{"compound": "Mo3NbS4Se2Te2", "space_group": "P3m1, #156", "method": "rVV10", "volume [Å³ per atom]": 21.3}
{"compound": "NiCo2Sc3", "space_group": "P4/mmm, #123", "method": "mBEEF", "volume [Å³ per atom]": 15.8}
{"compound": "La3SbAs2", "space_group": "Immm, #71", "method": "r2SCAN+SOC", "volume [Å³ per atom]": 31.6}
{"compound": "SnSc3O", "space_group": "Pm-3m, #221", "method": "rMS-RPBEl", "volume [Å³ per atom]": 17.9}
{"compound": "ZnCoAuHf", "space_group": "F-43m, #216", "method": "GGA-PBEsol", "remark": "not the ground state", "volume [Å³ per atom]": 15.3}
{"compound": "CuSrAs", "space_group": "P63/mmc, #194", "method": "GGA-PBEsol", "volume [Å³ per atom]": 21.7}
{"compound": "Al5InP6", "space_group": "C222, #21", "method": "GFN1-xTB (tight binding)", "volume [Å³ per atom]": 22.3}
{"compound": "Si3Ge7", "space_group": "R3m, #160", "system": "-1% biaxial strain in the (0001) plane", "method": "GFN1-xTB (tight binding)", "volume [Å³ per atom]": 23.2}
{"compound": "TaLiNaCsS4", "space_group": "I-4, #82", "system": "at 1 GPa", "method": "SCAN0", "volume [Å³ per atom]": 26.4}
{"compound": "cupric oxide", "space_group": "P42/mmc, #131", "method": "PET-MAD-S 1.6 (machine-learned potential)", "volume [Å³ per atom]": 10.7, "experimental value": "CuO (C2/c): volume 10.13 Å³/atom (diffraction)"}
{"compound": "Ca2SrSe3", "space_group": "P-3m1, #164", "method": "optB88-vdW", "volume [Å³ per atom]": 27.7}
{"compound": "Pt3Pd3Ge2Si", "space_group": "Amm2", "method": "MACE-MPA-0 (machine-learned potential)", "volume [Å³ per atom]": 15.2}
{"compound": "Sr2MgAlIn2", "space_group": "Cm", "system": "+2.25% uniaxial strain along [010]", "method": "r2SCAN+D3(BJ)", "volume [Å³ per atom]": 28.6}
{"compound": "LiCaRuGa3", "space_group": "R3m", "system": "+0.75% biaxial strain in the (0001) plane", "method": "GGA-PBEsol", "volume [Å³ per atom]": 17.4}
{"compound": "AlAg2", "space_group": "Cmc21, #36", "method": "r2SCAN+rVV10", "volume [Å³ per atom]": 16.7}
{"compound": "Ca4TaNbN6", "space_group": "C2", "method": "HISS", "volume [Å³ per atom]": 15.2}
{"compound": "TaTlSrBaO6", "space_group": "F-43m, #216", "method": "MACE-MPA-0+D3(BJ) (machine-learned potential)", "volume [Å³ per atom]": 15.0}
{"compound": "Al3GaBAs5", "space_group": "R3m, #160", "system": "-2.25% biaxial strain in the (0001) plane", "method": "r²SCAN", "volume [Å³ per atom]": 20.4}
{"compound": "TaIrGe", "space_group": "P-6m2", "method": "HSE", "volume [Å³ per atom]": 15.2}
{"compound": "Ga2CdZr", "space_group": "P4/mmm, #123", "system": "at 1.5 GPa", "method": "LDA", "volume [Å³ per atom]": 17.0}
{"compound": "SnPd6Ta", "space_group": "P4/mmm, #123", "method": "r2SCAN+rVV10", "volume [Å³ per atom]": 15.4}
{"compound": "RuNb3", "space_group": "Pm-3n, #223", "method": "AM05", "volume [Å³ per atom]": 16.5}
{"compound": "delafossite copper aluminum oxide", "space_group": "R-3m, #166", "method": "HSE", "volume [Å³ per atom]": 10.0, "experimental value": "volume 10.04 Å³/atom (diffraction)"}
{"compound": "Mg3Cd5C4", "space_group": "P-43m", "method": "LDA", "volume [Å³ per atom]": 14.5}